Computed values

LDA gives beta-tin monosulfide in Cmcm, No. 63 (remark: doubtful) a theoretical smallest valence-to-conduction band gap at the same k-point of 0.850 eV. Measurements on SnS (α, orthorhombic) find a smallest direct gap of 1.3 eV.

PBE gives rhombohedral AgGaTe2 (silver gallium telluride) in R3m, No. 160 a theoretical electronic band gap of 0.00 eV. When AgGaTe2 (chalcopyrite, I-42d) is measured, the band gap is 1.32 eV (298 K, direct).

PBE+D3(BJ) gives 24R-SiC in R3m (+2.4% shear strain between [0001] and [1-100]) a CBM effective mass of 0.46 mₑ. Experiment gives unstrained SiC (α, wurtzite, P63mc) an electron mass of 0.6 m_e.

PBE+D3(BJ) gives trigonal ZrS2 (zirconium disulfide) in P-3m1, No. 164 a bulk elastic modulus of 39 GPa. Experimentally, ZrS2 (P-3m1) has a bulk modulus of 32.7 GPa (powder, synchrotron XRD without pressure medium).

WC gives orthorhombic Na2SiO3 (sodium metasilicate) in Cmc21, No. 36 (biaxially strained by +2% in the (010) plane) a ΔE vs. the undeformed cell of 3.414 meV per atom and a direction-averaged in-plane stress σip (positive for tension) of 2.067 GPa.

r2SCAN+rVV10 predicts that rhombohedral MnCo3Ni in R3m, No. 160 has a mean density of states in a window of roughly ±0.2 eV centred on EF of 0.701 states/eV per atom, an electron spin polarization in an energy window around EF of -59.03 % and a maximum spin magnetic moment on a single atom of 3.517 μB.

HSE06 gives tetragonal KLaSn2O6 in P4/mmm, No. 123 (biaxially strained by +2.4% in the (001) plane) a theoretical electronic band gap of 2.73 eV.

PBE gives cubic perovskite cesium tin bromide (uniaxially strained by +1% along [110]) a hole eff. mass (directional harmonic avg.) of 0.074 mₑ, a ΔE vs. the undeformed cell of 0.208 meV per atom and a uniaxial stress σ (positive in tension) of 0.164 GPa.

PET-OMAD-S (machine-learned potential) gives cubic silicon diphosphide a bulk elastic modulus of 115 GPa. When SiP2 (phase not stated) is measured, the bulk modulus is 128.4 GPa (298 K).

PBE gives Ge3Sb5 in P4mm a volume per atom of 27.3 A^3/atom.

PBE predicts that cubic RbSrLaTeO6 in F-43m, No. 216 (under an applied pressure of 4.5 GPa) has a volume per atom of 15.5 A^3/atom.

PBE predicts that tetragonal CoAu6Si in P4/mmm, No. 123 has a magnetic moment per atom of 0.00 μ_B/atom.

PBE gives tetragonal EuGa4 in I4/mmm, No. 139 (biaxially strained by +3% in the (001) plane) a unit-cell parameter a of 4.564 Å, a c-axis length of 10.35 Å, a calculated density of 6.639 g/cm3, a mean distance to the closest neighbouring atom of 2.746 Å, a d_min(Eu–first shell) of 3.450 Å and a maximum first-shell bond length around europium of 3.459 Å. Experiment gives unstrained EuGa4 (BaAl4-type tetragonal, I4/mmm) a = 4.396, c = 10.661 Å (300 K, powder XRD).

PBE+D3(BJ) predicts that InSbSe2Te in R3m (remark: doubtful: the gap is so narrow that the bands may be crossed or inverted) has a theoretical electronic band gap of 0.14 eV.

MACE-MPA-0 (machine-learned potential) predicts that PdAuSn8 in C222 (+3% uniaxial strain along [010], other dimensions held) has a ΔE vs. the undeformed cell of 4.860 meV per atom and a uniaxial stress σ (positive in tension) of 1.970 GPa.

PBE gives Zn2HgTe3 in Imm2 (remark: doubtful: the gap is so narrow that the bands may be inverted) a CBM effective mass of 0.03 mₑ.

r2SCAN+D3(BJ) gives hexagonal InSc3N4 in P-6m2, No. 187 a CBM effective mass of 0.29 mₑ.

PBE gives cubic BiGaO3 (remark: doubtful) a hole eff. mass (directional harmonic avg.) of 1.382 mₑ.

MACE-MPA-0 (machine-learned potential) gives orthorhombic HfNbSi2 in Pmmn, No. 59 an E_form of -0.42 eV atom⁻¹.

PET-MAD-S 1.6 (machine-learned potential) predicts that monoclinic YScIn2N4 in Cm, No. 8 (biaxially strained by +1% in the (100) plane) has a ΔE vs. the undeformed cell of 3.082 meV per atom and a direction-averaged in-plane stress σip (positive for tension) of 3.792 GPa.

PBE gives AgCrHfS4 in P2/m a maximum spin magnetic moment on a single atom of 2.632 μB.

PBE+U predicts that NiHf2O5 in Cmcm has a magnetic moment per atom of 0.00 μ_B/atom.

HSE06 gives orthorhombic SrPbZr2O6 in Pmm2, No. 25 (biaxially strained by +0.8% in the (010) plane) a theoretical smallest valence-to-conduction band gap at the same k-point of 4.887 eV.

SevenNet-0 (machine-learned potential) predicts that MgO (magnesium oxide) has a volume per atom of 9.6 A^3/atom. As measured, it has a volume of 9.34 Å³/atom (300 K, diffraction).